Y3CdC (space group Pm-3m)
functional: r²SCAN+rVV10
maximum atomic magnetic moment μ_max: 0.19 μB
magnetic polarization J: 0.10 T
magnitude of the spin polarisation P at the Fermi energy: 76 %

ScFeC2 (space group P4/nmm)
functional: DFT-PBEsol
remark: the magnetic order is undecided
maximum atomic magnetic moment μ_max: 0.93 μB
magnetic polarization J: 0.00 T
magnitude of the spin polarisation P at the Fermi energy: 0.0 %
energy by which FM order is favored over the best competing order: -4 meV per magnetic atom

Ba2UO4Se2 (space group C2/m)
functional: DFT-r2SCAN
remark: the magnetic order is undecided
maximum atomic magnetic moment μ_max: 0.52 μB
magnetic polarization J: 0.00 T
magnitude of the spin polarisation P at the Fermi energy: 0.0 %
energy by which FM order is favored over the best competing order: -1 meV per magnetic atom

La5LuGe2 (space group Amm2)
functional: DFT-r2SCAN
maximum atomic magnetic moment μ_max: 0.31 μB
magnetic polarization J: 0.00 T
magnitude of the spin polarisation P at the Fermi energy: 0.0 %
energy by which FM order is favored over the best competing order: -7 meV per magnetic atom

RbFeSe2 (space group I-4m2)
functional: r²SCAN+rVV10
maximum atomic magnetic moment μ_max: 3.47 μB
magnetic polarization J: 0.00 T
energy by which FM order is favored over the best competing order: -424.6 meV per magnetic atom
expt.: RbFeSe2 (C2/c): ordered moment = 2.66 μB (powder, for Fe, neutron diffraction)

HfBe (space group Cmcm)
functional: DFT-r2SCAN
remark: the magnetic order is undecided
maximum atomic magnetic moment μ_max: 0.11 μB
magnetic polarization J: 0.11 T
magnitude of the spin polarisation P at the Fermi energy: 28 %
energy by which FM order is favored over the best competing order: 3 meV per magnetic atom

La2FePdO6 (space group C2/m)
functional: DFT-r2SCAN
remark: the magnetic order is undecided
maximum atomic magnetic moment μ_max: 3.67 μB
magnetic polarization J: 0.37 T
energy by which FM order is favored over the best competing order: 0.0 meV per magnetic atom

Gd2SnO2I4 (space group I4/mmm)
functional: r²SCAN+rVV10
maximum atomic magnetic moment μ_max: 6.85 μB
magnetic polarization J: 0.00 T
energy by which FM order is favored over the best competing order: -5 meV per magnetic atom